Crystal & Symmetry & Case & Functional & Result & experiment \\
\hline
Al$_6$Fe & Cmcm, no. 63 & (100) face, spin polarisation off & r²SCAN & γ$_{surf}$ 1.30 J/m² & - \\
ILaNiO$_6$ & P312, no. 149 & - & r²SCAN & density 5.77 g cm⁻³; energy above the lowest-energy combination of other phases -47 meV atom⁻¹; crystal binding energy relative to isolated atoms 4.59 eV/atom & - \\
ReO3-type F$_3$Sc & - & - & r2SCAN+rVV10 & net magnetic moment μ 0.00 μ_B/atom & - \\
Mn$_3$O$_6$Te & R$\bar{3}$, no. 148 & - & HSE & cell volume per atom 12.1 Å3/atom & volume = 12.11 Å³/atom (293 K, diffraction) \\
Al$_4$Co$_5$Mn & R$\bar{3}$m, no. 166 & - & r²SCAN & ΔH$_f$ -0.46 eV/atom & - \\
clinopyroxene CaCoGe$_2$O$_6$ & - & double counting: following, bands: pbesol, kelvin: 600 & PBEsol+DMFT at 600 K with no U on the anions, paramagnetic & DMFT-calculated electronic gap of the paramagnet 1.56 eV; largest long-lived local moment along one axis in paramagnetic DMFT 2.83 μ_B; largest DMFT instantaneous on-site magnetic moment (z component) 2.86 μ_B & - \\
C$_8$KO$_8$Y & P4/mcc, no. 124 & - & r²SCAN & ΔH$_f$ -1.18 eV/atom & - \\
BaTe$_3$Zr & Pnma, no. 62 & - & r2SCAN+rVV10 & rigidity modulus 21 GPa; Young's modulus 54 GPa & - \\